Computed values

When chalcopyrite ZnSiSb2 is calculated with DD-RSH-CAM, the theoretical smallest direct gap is 1.214 eV.
When GaAlTeS (P3m1, #156) (-1.6% biaxial strain in the (0001) plane) is calculated with r2SCAN+rVV10, the theoretical smallest direct gap is 1.291 eV.
We ran LDA on ZrPt3S8 (P-3m1, #164) and found that its theoretical smallest direct gap is 0.861 eV.
When rhombohedral MoS2 is calculated with B3LYP, the theoretical smallest direct gap is 2.659 eV.
We ran DD-PBE0 on Cs2CaTe2 (Ibam, #72) and found that its theoretical smallest direct gap is 4.054 eV.
When InGaAl2N4 (P-42m, #111) (-1% biaxial strain in the (001) plane) is calculated with HSE06, the theoretical smallest direct gap is 3.164 eV.
Measurements on unstrained ZnSe (F-43m) find a band gap of 2.7 eV (bulk). When zinc-blende ZnSe (F-43m, #216) (+3.6% shear strain between [110] and [001]) is calculated with r²SCAN, the theoretical smallest direct gap is 1.754 eV.
When M'-type LuTaO4 is calculated with HSE06, the theoretical smallest direct gap is 6.077 eV.
We ran DSH on GeBiO2I (I4mm, #107) and found that its theoretical smallest direct gap is 3.546 eV and its median energy of the optical transitions is 6.306 eV.
When Be2Cd3Se2Te3 (Imm2, #44) (at 2 GPa) is calculated with B3PW91, the theoretical smallest direct gap is 2.149 eV.
We ran HSE12s on Li2O (P42/mnm) (+0.75% uniaxial strain along [100]) and found that its theoretical smallest direct gap is 5.489 eV.
We ran r2SCANh on LiSbTe2 (R-3m, #166) and found that its theoretical smallest direct gap is 1.394 eV.
When Ruddlesden-Popper Ba2ZrO4 (I4/mmm) is calculated with B3LYP, the theoretical smallest direct gap is 5.165 eV.
Experiment gives CuGaO2 (Pna21) an optical gap of 1.47 eV (at an unstated temperature, by diffuse reflectance, on a powder). When alpha-CuGaO2 is calculated with HSE06, the theoretical smallest direct gap is 3.825 eV.
When Ge5Si (P-3m1) is calculated with TASK, the theoretical smallest direct gap is 0.577 eV.
We ran HSE06 on BaNiO3 (P63mc) (+1.5% uniaxial strain along [11-20]) and found that its theoretical smallest direct gap is 3.264 eV.
Experiment gives Ba2BiTaO6 (R-3) a band gap of 3.2 eV (film, 40 nm, optical absorption). When Ba2BiTaO6 (R-3, #148) is calculated with revTPSS, the theoretical smallest direct gap is 2.578 eV.
When GaAl2P3 (P3m1) (-2.4% uniaxial strain along [0001], other dimensions held) is calculated with HSE06, the theoretical smallest direct gap is 2.853 eV.
We ran DD-PBE0 on Ga3AlPAs3 (Amm2, #38) (+1.5% biaxial strain in the (001) plane) and found that its theoretical smallest direct gap is 1.269 eV.
When InScO3 (R32, #155) (on the lattice of InGaO3) is calculated with PBEsol, the theoretical smallest direct gap is 3.462 eV.
We ran HISS on LaCoPoO6 (P312) (+3% biaxial strain in the (0001) plane) and found that its theoretical smallest direct gap is 3.647 eV.
When KN3 (R-3m, #166) is calculated with DD-RSH-CAM, the theoretical smallest direct gap is 8.348 eV.
When Cs4Au2PSb (Amm2) is calculated with HSE06, the theoretical smallest direct gap is 1.733 eV.
When RuAsSe (P21/c, #14) is calculated with HSE06, the theoretical smallest direct gap is 1.599 eV.